Compound & Symmetry & Method & Volume per atom [Å³ per atom] & lab value \\
\hline
zinc sulfate (ZnSO4) & Pnma & HSE & 11.7 & volume = 11.48 Å³/atom (diffraction) \\
KAgZrSeS2 & P2_1/m & r²SCAN & 24.4 & - \\
Na3LiF4 & Pm-3m & r²SCAN & 11.3 & - \\
Pd6GaO8 & Fm-3m & r²SCAN & 13.8 & - \\
PtZn2Ga & P6_3/mmc & r2SCAN+rVV10 & 15.4 & - \\
CsCl-type TiTc & - & GGA-PBEsol & 14.4 & volume = 15.04 Å³/atom (diffraction) \\
ZnMoN2 & R3m & r²SCAN & 9.8 & - \\
AgCuGeS3 & Cc & r2SCAN+rVV10 & 19.8 & - \\